- Be2S3Se2Zn3 (space group No. 160): PET-OMat-S (machine-learned potential) volume per atom 19.1 Å3/atom
- ClINa (space group No. 1): HSE06 hybrid DFT formation energy -1.16 eV atom⁻¹
- Ga2Al3N5 (space group R3m), at 6 GPa: PET-OMAD-S (machine-learned potential) volume per atom 10.5 Å3/atom
- zinc selenide (ZnSe) (space group No. 156): PET-OMAD-S (machine-learned potential) volume per atom 22.4 Å3/atom; vs experiment: ZnSe (F-43m): volume 22.76 Å³/atom (diffraction)
- Hg4MgSe2Te3 (space group No. 160): PET-OMat-S (machine-learned potential) C44 10.48 GPa, Poisson's ratio (Voigt–Reuss–Hill average) 0.341, longitudinal acoustic velocity (polycrystalline average) 2.807 km s⁻¹, transverse acoustic velocity v_T in polycrystalline form 1.378 km s⁻¹, Θ_D (elastic) 142.2 K
- Al2Pd (space group No. 225): LAK volume per atom 17.6 Å3/atom
- wurtzite magnesium telluride: r2SCAN meta-GGA (remark: without LO-TO splitting) highest-frequency Γ mode without LO–TO splitting 266 cm⁻¹
- FeMnNbSn (space group No. 216): r2SCAN+SOC (remark: doubtful: the gap is so narrow that the bands may be inverted) electron effective mass 0.36 m₀
- CdMg2Pd9 (space group No. 164): SevenNet-0 (machine-learned potential) formation energy -0.41 eV atom⁻¹
- AlGa2N4Sc (space group No. 65): r2SCAN meta-GGA longest Ga–neighbour distance in the first coordination sphere 2.136 Å
- Ba2Ir2Zn (space group No. 166): r2SCAN meta-GGA mass density 7.185 g cm⁻³, average distance from each atom to its closest neighbor 2.683 Å, a-axis lattice constant 4.496 Å, c-axis length 28.69 Å, Ir-site bond length averaged over the 7 nearest neighbours 2.635 Å
- Ge2N2S (space group I4/mmm): DFT (PBEsol) (remark: without LO-TO splitting) highest-frequency Γ mode without LO–TO splitting 676 cm⁻¹
- Ag3FO4S (space group No. 215): DFT-LDA electron effective mass 0.41 m₀
- tricalcium silicate (Ca3SiO5) (space group No. 215): MACE-MPA-0 (machine-learned potential) volume per atom 14.0 Å3/atom; vs experiment: Ca3SiO5 (Cm): volume 13.36 Å³/atom (diffraction)
- GeKO3 (space group No. 99): DFT (PBEsol) electronic density of states near the Fermi level (within about 0.2 eV) 1.010 states/eV per atom, isotropically averaged Drude plasma energy 2.591 eV, ħω_p,ab 3.160 eV, ω_p ∥ c 0.410 eV, direction-averaged ρλ 20.57 10⁻¹⁶ Ω m², basal-plane resistivity scaling figure of merit (ρ_0λ) 14.53 10⁻¹⁶ Ω m²
- Ba2P (space group No. 139): r2SCAN meta-GGA volume per atom 35.8 Å3/atom